Task: estimate the PBE result for Zr2Ag (space group I4/mmm).
Answer: DOS near E_F (about ±0.2 eV) 0.624 states/eV per atom and Fermi velocity averaged over the Fermi surface 4.073 10⁵ m/s

Task: estimate the PBE result for HfNZr (space group Pmn2_1).
Answer: lattice parameter a 3.276 Å, cell length b 5.475 Å, lattice parameter c 5.308 Å, density 9.899 g cm⁻³, ⟨d_NN⟩ 2.254 Å and separation of the closest pair of atoms 2.241 Å

Task: estimate the PBEsol result for Ag2Cu3Ni(100) surface (space group C2/m) (film 4.0 angstroms in thickness).
Answer: surface energy γ 1.5 J/m2

Q: What does r2SCAN give for CSi (space group C2/m)?
A: The lattice parameter a is 10.14 Å, the cell length b is 3.095 Å, the lattice parameter c is 5.588 Å, the density is 3.076 g cm⁻³, the ⟨d_NN⟩ is 1.760 Å and the conventional unit cell angle β is 99.28 deg.
As measured, CSi (α (6H), P63mc) has a density of 3.2 g/cm³.

Task: estimate the HSE06@PBE result for hexagonal GaInO3(10-10) surface (space group P6_3/mmc) (film 5.8 angstroms in thickness).
Answer: electron affinity (EA) 4.7 eV

Q: What does PBE give for a neutral H interstitial defect (H_i) in A15 AlMo3 (supercell of 32 atoms)?
A: The DOS near E_F (about ±0.4 eV) is 0.455 states/eV per atom.

Q: What does PET-OMat-S (machine-learned potential) give for a neutral C interstitial defect (C_i) in Ca4In2N (space group I4_1/amd) (28-atom supercell, elemental reference states)?
A: The E_form is 1.8 eV.

Q: What does PBEsol give for Ag3KSe2 (space group C2/m)?
A: The atomic volume is 23 Å³ per atom.
When Ag3KSe2 (C2/m) is measured, the volume is 23.98 Å³/atom (diffraction).

Q: What does r2SCAN give for ordered In0.5Ga0.5As(11-20) surface (space group P3m1) (film 6.2 angstroms in thickness)?
A: The surface energy γ is 0.6 J/m2.

Task: estimate the PBE result for ordered MgSn0.5Si0.5N2(100) surface (space group I-4) (film 11.8 angstroms in thickness).
Answer: ⟨d_NN⟩ 1.877 Å, film thickness measured between the outermost atomic centers 11.11 Å and separation of the closest pair of atoms 1.725 Å

Task: estimate the PBEsol result for Al2CoCu(100) surface (space group Pmn2_1) (film 6.2 angstroms in thickness).
Answer: DOS near E_F (about ±0.2 eV) 0.697 states/eV per atom

Task: estimate the PET-OMat-S (machine-learned potential) result for ordered YbSe0.75S0.25 (space group Pm-3m).
Answer: atomic volume 22 Å³ per atom

Q: What does WC give for WMoAl10 (space group P312)?
A: The DOS near E_F (about ±0.4 eV) is 0.194 states/eV per atom.

Q: What does revPBE give for gamma′-Co3W?
A: The magnetic moment per atom is 0.0 μB/atom.

Q: What does rev-vdW-DF2 give for C3Hf2Ta(010) surface (space group Immm) (film 9.1 angstroms in thickness)?
A: The surface energy γ is 2.1 J/m2.

Task: estimate the PBEsol result for ordered CsIn0.5Al0.5Cl3 (space group Fm-3m).
Answer: polycrystalline shear modulus in the Voigt-Reuss-Hill approximation 9.02 GPa, VRH-averaged elastic modulus E 23.99 GPa, single-crystal elastic constant C11 48.28 GPa, single-crystal elastic constant C12 11.15 GPa, single-crystal elastic constant C44 5.31 GPa and Poisson's ratio (Voigt–Reuss–Hill average) 0.330

Q: What does PET-OMat-S (machine-learned potential) give for a neutral Sc vacancy defect (Vac_Sc) in AuCu3-type Pd3Sc (32-atom simulation cell, Pd-rich chemical potentials)?
A: The E_form is 1.2 eV.

Task: estimate the PBEsol result for SiTi(110) surface (space group Fm-3m) (film 7.1 angstroms in thickness).
Answer: ⟨d_NN⟩ 2.490 Å, film thickness measured between the outermost atomic centers 5.838 Å and separation of the closest pair of atoms 2.442 Å

Q: What does PW91 give for AlAsGaN(11-20) surface (space group P3m1) (film 5.4 angstroms in thickness)?
A: The electron affinity (EA) is 4.5 eV.

Q: What does HSE03 give for a sheet of α-PtO2 (space group P-3m1) (1 layer)?
A: The electron affinity (EA) is 5.1 eV.

Q: What does optB88-vdW give for a neutral Cd vacancy defect (Vac_Cd) in CdSnTe2 (space group R-3m) (supercell of 28 atoms) (remark: doubtful)?
A: The DOS near E_F (about ±0.4 eV) is 0.310 states/eV per atom.

Q: What does PBE give for Mn substituting for Cd in zinc-blende CdSe (space group F-43m) (1 in 16) (remark: doubtful: it includes the strain energy of another functional's geometry)?
A: The ΔE_sub is 0.3 eV.

Task: estimate the AM05 result for Hf8BN3O4 (space group R-3m) (remark: doubtful: it includes the strain energy of another functional's geometry).
Answer: mixing energy relative to Hf2BO and Hf2NO in the R-3m structure -36.76 meV per atom

Q: What does PBE give for wurtzite AlSb?
A: The atomic volume is 30 Å³ per atom.
In experiments on AlSb (F-43m), the volume is 28.86 Å³/atom (diffraction).